Computed values

tetragonal Hf₂GeSiTe₂ (P4̄m2) by PBEsol (remark: doubtful) => unit-cell edge length c 9.281 angstrom
tetragonal MoB, +1% biaxial strain in the (100) plane by r2SCAN => unit-cell edge length c 17.15 angstrom, D_calc 8.472 g cm⁻³, average distance from each atom to its closest neighbor 2.097 angstrom, shortest B nearest-neighbour distance 1.862 angstrom, longest center-to-vertex distance in the B coordination polyhedron 1.884 angstrom, εzz (z normal to the (100) plane) -0.635 % [observed: unstrained MoB (tetragonal, I41/amd): a = 3.11, c = 16.95 Å; unstrained MoB (α, tetragonal, I41/amd): density 8.77 g/cm³ (theoretical density)]
LaFe3O6 (P3m1) by PBEsol (remark: not the ground state; doubtful) => unit-cell edge length c 12.14 angstrom
tetragonal HgBr (I4/mmm), -1.6% uniaxial strain along [100] by r2SCAN+D3(BJ) => unit-cell edge length c 11.29 angstrom, D_calc 7.659 g cm⁻³, average distance from each atom to its closest neighbor 2.589 angstrom, shortest Hg nearest-neighbour distance 2.589 angstrom, longest center-to-vertex distance in the Hg coordination polyhedron 2.592 angstrom, average strain perpendicular to the loading direction 0.766 % [observed: unstrained HgBr (I4/mmm): density 7.51 g/cm³; unstrained HgBr (tetragonal, I4/mmm): a = 4.65, c = 11.1 Å (single crystal)]
tetragonal Ru₃Rh₂Al₅ (P4/mmm), +2% biaxial strain in the (100) plane by PBEsol => unit-cell edge length c 15.18 angstrom, D_calc 7.940 g cm⁻³, average distance from each atom to its closest neighbor 2.587 angstrom, shortest Rh nearest-neighbour distance 2.616 angstrom, longest center-to-vertex distance in the Rh coordination polyhedron 2.617 angstrom, εzz (z normal to the (100) plane) -1.535 %
tetragonal Ba₂TiZrO₆ (P4/mmm), -1% uniaxial strain along [100] by r2SCAN => unit-cell edge length c 4.134 angstrom, D_calc 6.173 g cm⁻³, average distance from each atom to its closest neighbor 2.177 angstrom, shortest Ti nearest-neighbour distance 1.970 angstrom, longest center-to-vertex distance in the Ti coordination polyhedron 2.067 angstrom, average strain perpendicular to the loading direction 0.244 %
hexagonal Mo₃TlTe₃ (P6₃/m), +1.5% uniaxial strain along [11-20] by PBEsol => unit-cell edge length c 4.555 angstrom, D_calc 8.276 g cm⁻³, average distance from each atom to its closest neighbor 2.832 angstrom, shortest Mo nearest-neighbour distance 2.639 angstrom, longest center-to-vertex distance in the Mo coordination polyhedron 2.847 angstrom, average strain perpendicular to the loading direction -0.345 % [observed: unstrained Mo3TlTe3 (P63/m): a = 9.428, c = 4.583 Å (diffraction)]
PbSb2O6-type CaSb₂O₆, +1.6% biaxial strain in the (10-10) plane by PBEsol => unit-cell edge length c 5.100 angstrom, D_calc 5.097 g cm⁻³, average distance from each atom to its closest neighbor 2.053 angstrom, shortest O nearest-neighbour distance 2.008 angstrom, longest center-to-vertex distance in the O coordination polyhedron 2.022 angstrom, εzz (z normal to the (101̄0) plane) -1.061 % [observed: unstrained CaSb2O6 (P-31m): a = 5.241, c = 5.022 Å]
HfGeO4 (I41/a), -1% uniaxial strain along [100] by PBE => unit-cell edge length c 10.62 angstrom, D_calc 8.300 g cm⁻³, average distance from each atom to its closest neighbor 1.848 angstrom, shortest Ge nearest-neighbour distance 1.791 angstrom, longest center-to-vertex distance in the Ge coordination polyhedron 1.794 angstrom, average strain perpendicular to the loading direction 0.312 % [observed: unstrained HfGeO4 (scheelite, I41/a): a = 4.85, c = 10.5 Å]
rhombohedral HfSi₂N₄ (R3m), -1% biaxial strain in the (11-20) plane by PBEsol => unit-cell edge length c 14.63 angstrom, D_calc 6.930 g cm⁻³, average distance from each atom to its closest neighbor 1.860 angstrom, shortest Hf nearest-neighbour distance 1.973 angstrom, longest center-to-vertex distance in the Hf coordination polyhedron 2.119 angstrom, εzz (z normal to the (112̄0) plane) 0.898 %
tetragonal ordered AlP₀.₅Sb₀.₅ (P4̄m2), -1.2% uniaxial strain along [100] by PBE => unit-cell edge length c 5.904 angstrom, D_calc 3.435 g cm⁻³, average distance from each atom to its closest neighbor 2.486 angstrom, shortest Al nearest-neighbour distance 2.435 angstrom, longest center-to-vertex distance in the Al coordination polyhedron 2.634 angstrom, average strain perpendicular to the loading direction 0.293 %
tetragonal CoNi₂Si₆ (I4/mmm), -1% uniaxial strain along [100] by PBE => unit-cell edge length c 16.29 angstrom, D_calc 4.867 g cm⁻³, average distance from each atom to its closest neighbor 2.320 angstrom, shortest Si nearest-neighbour distance 2.312 angstrom, longest center-to-vertex distance in the Si coordination polyhedron 2.762 angstrom, average strain perpendicular to the loading direction 0.305 %
tetragonal ordered Hf₀.₅Ti₀.₅O₂ (P4̄2₁m), -1% uniaxial strain along [100] by PBE => unit-cell edge length c 6.208 angstrom, D_calc 6.898 g cm⁻³, average distance from each atom to its closest neighbor 1.986 angstrom, shortest O nearest-neighbour distance 1.951 angstrom, longest center-to-vertex distance in the O coordination polyhedron 2.092 angstrom, average strain perpendicular to the loading direction 0.354 % [observed: unstrained Hf0.5Ti0.5O2 (Pbcn): density 7.21 g/cm³]
orthorhombic Au₁₂Sn₃Sb (Pmm2) by PBEsol (remark: doubtful) => unit-cell edge length c 10.08 angstrom
hexagonal AlBP₂ (P6̄m2) by PBE+D3(BJ) (remark: doubtful) => unit-cell edge length c 6.850 angstrom
tetragonal EuSrVO₄ (I4mm), +2% uniaxial strain along [100] by PBEsol => unit-cell edge length c 12.32 angstrom, D_calc 6.582 g cm⁻³, average distance from each atom to its closest neighbor 2.066 angstrom, shortest V nearest-neighbour distance 1.883 angstrom, longest center-to-vertex distance in the V coordination polyhedron 2.026 angstrom, average strain perpendicular to the loading direction -0.492 %